Simulation summary

Formula & Space group & Case & Theory & Remark & Result & lab value \\
\hline
orthorhombic Nb2CN & Pmm2, #25 & -1% biaxial strain in the (100) plane & r2SCAN & - & theoretical bandgap 0.00 eV & - \\
orthorhombic HfSnSi2O8 & Immm, #71 & - & RPBE & - & electron band mass 0.30 mₑ & - \\
monoclinic Cd3HgS2Se2 & Pm, #6 & - & PBEsol+D3(BJ) & doubtful: it includes the strain energy of another functional's geometry & formation energy from the elements -0.42 eV/atom & - \\
trigonal Pb6S5Se & P-3m1, #164 & -1.2% biaxial strain in the (0001) plane & PBE & - & lattice parameter along the a axis 4.218 angstrom; lattice constant c 21.17 angstrom; theoretical density 7.545 g/cm³; average nearest-neighbor distance ⟨dNN⟩ 3.000 angstrom; distance from sulfur to the closest atom in its first coordination shell 2.992 angstrom; distance from S to its farthest first-shell neighbor 2.996 angstrom & - \\
Rh & - & - & LDA & - & electronic DOS in a window of about ±0.2 eV centered on the Fermi energy 1.226 states/eV per atom; mean carrier speed at the Fermi energy 6.393 10⁵ m/s; modulus of rigidity (Hill average) 187.3 GPa; modulus of elasticity (Hill average) 470.9 GPa; c11 506.8 GPa; c12 231.2 GPa & shear modulus = 153 GPa, Young's modulus = 379 GPa (fcc), C11 = 413 GPa (fcc, 300 K), C12 = 194 GPa (single crystal) \\
tetragonal RuAl2 & I4/mmm, #139 & - & PET-MAD-S 1.6 (machine-learned potential) & - & formation energy from the elements -0.75 eV/atom & - \\
tetragonal K2ClBr & P4/mmm, #123 & - & PBE+D3 & - & V/N 35.1 A^3/atom & - \\
Co3Cu2 & P3m1 & +2% biaxial strain in the (0001) plane, other dimensions held & PBEsol & - & magnetization M 0.98 μB/atom & - \\
cubic perovskite BaTiO3 & - & at 2 GPa & PBE & - & lattice parameter along the a axis 4.017 angstrom; theoretical density 5.974 g/cm³; average nearest-neighbor distance ⟨dNN⟩ 2.175 angstrom; distance from barium to the closest atom in its first coordination shell 2.840 angstrom; distance from Ba to its farthest first-shell neighbor 2.840 angstrom; relative volume change -1.197 % & BaTiO3 (cubic perovskite, Pm-3m) at ambient pressure: a = 4 Å (high-temperature paraelectric phase), density = 6 g/cm³ (approximate) \\
rhombohedral BaSrTi2O6 & R3m, #160 & +1% biaxial strain in the (0001) plane & PBE+U & - & electron band mass 1.10 mₑ & - \\
tetragonal Zr2GeSiO8 & I-4, #82 & +1% biaxial strain in the (100) plane & PBE & doubtful & electron band mass 1.49 mₑ & - \\
trigonal VSTe & P-3m1, #164 & - & LDA & doubtful & formation energy from the elements -0.70 eV/atom & - \\
monoclinic Sn2PbSi & P21/m, #11 & on the lattice of Sn2GeSi & r2SCAN & - & electronic DOS in a window of about ±0.2 eV centered on the Fermi energy 0.348 states/eV per atom & - \\
Ti2WNbRu4 & Pmmm & - & PET-MAD-S 1.6 (machine-learned potential) & without LO-TO splitting & maximum zone-center phonon frequency (no LO-TO splitting) 338 1/cm & - \\
GeSiO4 & P321 & -1% biaxial strain in the (0001) plane & rigid-ion Morse (force field) & - & V/N 17.9 A^3/atom & - \\
tetragonal Li2MnSnS4 & I-42m, #121 & - & MACE-MPA-0 (machine-learned potential) & - & formation energy from the elements -0.86 eV/atom & - \\
trigonal Mn6AgCu2O12 & P-3, #147 & - & PBE+U & - & V/N 10.5 A^3/atom & - \\
hexagonal Co6PtNi & P-6m2, #187 & - & SevenNet-l3i5 (machine-learned potential) & - & c44 55.55 GPa; Voigt-Reuss-Hill Poisson ratio ν_VRH 0.332; polycrystalline longitudinal sound velocity 5.055 km/s; transverse sound velocity vt of the polycrystalline aggregate 2.533 km/s; ΘD (elastic) 374.7 K & - \\
tetragonal AlTaO4 & I41md, #109 & - & PBE0@PBE & - & theoretical bandgap 5.32 eV & - \\
cubic perovskite RbCdF3 & - & - & LDA & - & static k value 19.4 & - \\
Ga3TeSe2 & Cm & -3.6% biaxial strain in the (001) plane & PBE+D3(BJ) & - & hole eff. mass (directional harmonic avg.) 0.145 mₑ; strain energy 16.77 meV/atom; mean in-plane stress (negative in compression) -2.945 GPa & - \\
Ag2AlBZrO6 & R3m & on the lattice of K2AlBZrO6 & PBE & doubtful & mean high-frequency relative permittivity 4.299; orientationally averaged refractive index in the long-wavelength limit 2.074 & - \\
beta-Si3N4 & P63/m & - & PET-OMAD-S (machine-learned potential) & - & V/N 10.5 A^3/atom & volume = 10.42 Å³/atom (diffraction) \\
trigonal YScBN3 & P3m1, #156 & - & r2SCANh & doubtful: the step to a band edge, which was taken from another method's bands, may not hold here & theoretical minimum direct energy gap 2.381 eV & - \\
monoclinic SnGe3Si2N8 & Pm, #6 & - & PBEsol & doubtful & hole eff. mass (directional harmonic avg.) 1.748 mₑ & - \\
rhombohedral LaYAl2O6 & R32, #155 & -2% uniaxial strain along [0001] & MACE-MPA-0 (machine-learned potential) & - & V/N 10.7 A^3/atom & - \\
HfZn2Ge & P4/mmm & - & r2SCAN & - & V/N 16.1 A^3/atom & - \\
orthorhombic HfTi2NbN4 & Pmm2, #25 & at 4.5 GPa & PBE & - & lattice parameter along the a axis 3.064 angstrom; b-axis length 4.367 angstrom; lattice constant c 6.163 angstrom; theoretical density 8.520 g/cm³; average nearest-neighbor distance ⟨dNN⟩ 2.137 angstrom; distance from niobium to the closest atom in its first coordination shell 2.176 angstrom & - \\
hexagonal Ru2B3 & P63/mmc, #194 & +1% biaxial strain in the (0001) plane, other dimensions held & PET-MAD-S 1.6 (machine-learned potential) & - & strain energy 3.951 meV/atom; mean in-plane stress (negative in compression) 6.635 GPa & - \\
monoclinic In4ISe2S & Cm, #8 & at 2 GPa & rev-vdW-DF2 & - & electronic DOS in a window of about ±0.2 eV centered on the Fermi energy 0.432 states/eV per atom & - \\
hexagonal RbCdCl3 & P63mc, #186 & - & PBEsol & without LO-TO splitting & maximum zone-center phonon frequency (no LO-TO splitting) 259 1/cm & - \\
cubic MgTi2O4 & Fd-3m, #227 & -2.4% biaxial strain in the (001) plane & PBEsol & - & V/N 10.5 A^3/atom & - \\